crystal  space group  theory  remark  formation energy [eV per atom]  experimental value
Cu₂SrSi₂  #139  PBEsol  -  -0.40  -
half-Heusler PdLuSb  -  LAK  -  -1.05  -
Pd₂HfSi₂  #139  PBEsol  -  -0.77  -
GaCaGeH  #156  PBEsol  -  -0.49  -
ordered In₀.₅Al₀.₅N  #156  PET-OMat-S (machine-learned potential)  -  -0.59  -
ordered W₀.₂₅Mo₀.₇₅  #123  PET-OMat-S (machine-learned potential)  -  -0.01  -
LiRbSe  #129  r2SCAN  doubtful: it includes the strain energy of another functional's geometry  -1.38  -
Ru₂TiTa  #123  r2SCAN  -  -0.61  -
AlB2-type ZrB₂  #191  r2SCAN  -  -1.07  formation enthalpy = -292.9 kJ/mol, or -1.012 eV/atom (298 K, vapour pressure)
PdS  #131  PBEsol  -  -0.40  PdS (P42/m): formation enthalpy = -18 kcal/mol (298 K)
CuPt-ordered InGaP2  R3m  r2SCAN  -  -0.40  -
W2IrAg  Pmm2  PBE  doubtful: it includes the strain energy of another functional's geometry  0.27  -
rutile IrO₂  -  SevenNet-0 (machine-learned potential)  -  -0.79  formation enthalpy = -241.5 kJ/mol (298 K)
Zn₂Li₃  #166  SevenNet-0 (machine-learned potential)  -  -0.17  -
Al₃PSb₂  #119  PBE  -  -0.28  -
In2GaPSb2  I-4m2  PBE  -  -0.14  -
VSe  #194  PBE  not the ground state  -0.50  -
Hf2TiC3  Immm  PBEsol  -  -0.95  -
ordered Ta₀.₅Nb₀.₅Si₂  #123  PBEsol  -  -0.53  -
RbO3Cl  R3m  WC  -  -0.80  formation enthalpy = -392.4 kJ/mol (298 K)
Pb₃La  #221  LDA  -  -0.53  formation enthalpy = -0.533 eV/atom (AuCu3 type, 298 K, calorimetry)
L10 CuNi  -  MACE-MPA-0 (machine-learned potential)  -  0.05  -
NiRuZrSi₂  #119  AM05  doubtful: it includes the strain energy of another functional's geometry  -0.86  -
cubic ZrN  -  PBEsol  -  -1.93  formation enthalpy = -365.5 kJ/mol (298 K)